Calculations on triclinic WOBr<sub>2</sub>I<sub>2</sub> in P-1, no. 2 with rev-vdW-DF2 yield a density of states N(E) averaged over approximately E<sub>F</sub> ± 0.4 eV of 0.281 states/eV per atom.
With r2SCAN, we obtain for orthorhombic Sr<sub>4</sub>In<sub>2</sub>Zn<sub>6</sub>Sn<sub>3</sub>Ge<sub>5</sub> in Fmm2, no. 42 (in the unit cell of Sr<sub>4</sub>In<sub>2</sub>Au<sub>6</sub>Sn<sub>3</sub>Ge<sub>5</sub>) (remark: doubtful) a density of states N(E) averaged over approximately E<sub>F</sub> ± 0.4 eV of 0.284 states/eV per atom.
With LDA, we obtain for hexagonal Nb<sub>2</sub>RuAg<sub>3</sub> in P6<sub>3</sub>/mmc, no. 194 a density of states N(E) averaged over approximately E<sub>F</sub> ± 0.4 eV of 1.055 states/eV per atom.
With PBEsol, we obtain for orthorhombic MnFePtCo in Imm2, no. 44 (uniaxial strain ε = -1.2% along [100]) a density of states N(E) averaged over approximately E<sub>F</sub> ± 0.4 eV of 1.318 states/eV per atom, a maximum local spin moment of 2.501 μB, a strain-induced change in total energy of 1.038 meV per atom and a uniaxial tensile stress (negative in compression) of -2.247 GPa.
Calculations on rhombohedral Fe<sub>3</sub>Zn in R-3m, no. 166 (FM ordering) with PBEsol yield a density of states N(E) averaged over approximately E<sub>F</sub> ± 0.4 eV of 1.202 states/eV per atom, a near-E<sub>F</sub> spin polarization of 10.45 % and a maximum local spin moment of 1.625 μB.
Calculations on triclinic AgAu<sub>5</sub>Sn<sub>4</sub>Sb<sub>4</sub> in P-1, no. 2 (at 4 GPa) with PBEsol yield a density of states N(E) averaged over approximately E<sub>F</sub> ± 0.4 eV of 0.380 states/eV per atom.
With r2SCAN, we obtain for monoclinic Lu<sub>6</sub>Se<sub>5</sub> in C2/m, no. 12 (+1.6% biaxial strain parallel to (001), zero out-of-plane strain) a density of states N(E) averaged over approximately E<sub>F</sub> ± 0.4 eV of 0.542 states/eV per atom and an avg. in-plane stress (+ = tension) of 2.651 GPa.
Calculations on MgAgCd2Te4 in Ama2 (on the lattice of MgAgZn2Te4) with r2SCAN yield a density of states N(E) averaged over approximately E<sub>F</sub> ± 0.4 eV of 0.402 states/eV per atom.
With r²SCAN+D3(BJ)-ATM, we obtain for triclinic Y<sub>2</sub>Ag<sub>2</sub>MgGa<sub>2</sub> in P1, no. 1 (Cm ordering) a density of states N(E) averaged over approximately E<sub>F</sub> ± 0.4 eV of 0.532 states/eV per atom.
Calculations on monoclinic Cu<sub>4</sub>Rh<sub>2</sub>NiAl<sub>7</sub> in C2/m, no. 12 with PBEsol yield a density of states N(E) averaged over approximately E<sub>F</sub> ± 0.4 eV of 0.269 states/eV per atom, a G<sub>VRH</sub> of 66.41 GPa, an E<sub>VRH</sub> of 175.0 GPa, a VRH Poisson's ratio of 0.318, a longitudinal sound speed in the polycrystalline material of 6.161 km s⁻¹ and a polycrystalline transverse sound velocity of 3.183 km s⁻¹.
With PBEsol, we obtain for Y3Mn3Zn2N2 in R-3m a density of states N(E) averaged over approximately E<sub>F</sub> ± 0.4 eV of 0.672 states/eV per atom, a near-E<sub>F</sub> spin polarization of -16.61 % and a maximum local spin moment of 2.854 μB.
With LDA, we obtain for Mo2Re2S7Se in P3m1 (at 1.5 GPa) a density of states N(E) averaged over approximately E<sub>F</sub> ± 0.4 eV of 0.521 states/eV per atom.
Calculations on BGa2Sb3As6 in P3m1 with HSE06+D3(BJ) yield a density of states N(E) averaged over approximately E<sub>F</sub> ± 0.4 eV of 0.215 states/eV per atom.
With r2SCAN, we obtain for orthorhombic Mn<sub>3</sub>Co<sub>4</sub>Al in Cmmm, no. 65 (Cmmm configuration, 33% heteroatomic pairs) a density of states N(E) averaged over approximately E<sub>F</sub> ± 0.4 eV of 0.717 states/eV per atom, a near-E<sub>F</sub> spin polarization of 43.71 %, a maximum local spin moment of 3.032 μB and a configurational energy (I4/mmm ordering taken as zero) of 8.380 meV per atom.
With LDA, we obtain for Zr2CrTi2Mn in Cmcm a density of states N(E) averaged over approximately E<sub>F</sub> ± 0.4 eV of 1.115 states/eV per atom.
Calculations on Ba2CoOsO6 in I4/mmm with MVS (remark: not the ground state; doubtful) yield a density of states N(E) averaged over approximately E<sub>F</sub> ± 0.4 eV of 0.425 states/eV per atom, a near-E<sub>F</sub> spin polarization of -99.94 % and a maximum local spin moment of 2.939 μB.
Calculations on tetragonal Pd<sub>3</sub>NiAu<sub>2</sub> in P4/mmm, no. 123 (AFM stacking of FM (100) layers) with BLYP yield a density of states N(E) averaged over approximately E<sub>F</sub> ± 0.4 eV of 1.089 states/eV per atom and a maximum local spin moment of 0.683 μB.
Calculations on Nb3As2 in P4/m with optB88-vdW+SOC yield a density of states N(E) averaged over approximately E<sub>F</sub> ± 0.4 eV of 0.595 states/eV per atom.
Calculations on cubic Ti<sub>4</sub>Nb<sub>4</sub>W<sub>4</sub>CoCu<sub>3</sub> in P-43m, no. 215 with HSE06 yield a density of states N(E) averaged over approximately E<sub>F</sub> ± 0.4 eV of 0.628 states/eV per atom, a near-E<sub>F</sub> spin polarization of 7.47 % and a maximum local spin moment of 1.846 μB.
With r2SCAN, we obtain for tetragonal Sr<sub>2</sub>CuFeO<sub>3</sub>Se in P4/nmm, no. 129 a density of states N(E) averaged over approximately E<sub>F</sub> ± 0.4 eV of 0.155 states/eV per atom, a near-E<sub>F</sub> spin polarization of -32.00 % and a maximum local spin moment of 3.973 μB. As measured, Sr2CuFeO3Se (P4/nmm) has an ordered moment of 4.07 μB (for Fe, 1.5 K, neutron powder diffraction).
Calculations on tetragonal MnAg<sub>7</sub> in I4/mmm, no. 139 with PBEsol yield a density of states N(E) averaged over approximately E<sub>F</sub> ± 0.4 eV of 0.404 states/eV per atom and a maximum local spin moment of 4.039 μB.
Calculations on C4N5S3 in P-1 (+2% uniaxial strain along [010]) with OFR2 yield a density of states N(E) averaged over approximately E<sub>F</sub> ± 0.4 eV of 0.186 states/eV per atom.
Calculations on orthorhombic Ru<sub>3</sub>Pt<sub>2</sub>PdNi<sub>6</sub> in Pmm2, no. 25 (in the unit cell of Fe<sub>3</sub>Pt<sub>2</sub>PdNi<sub>6</sub>) with HSE06 yield a density of states N(E) averaged over approximately E<sub>F</sub> ± 0.4 eV of 0.942 states/eV per atom.
Calculations on CaPdAgSn2 in F222 (F222 order) with r2SCAN yield a density of states N(E) averaged over approximately E<sub>F</sub> ± 0.4 eV of 0.429 states/eV per atom and a configurational energy (I-4m2 ordering taken as zero) of -10.22 meV per atom.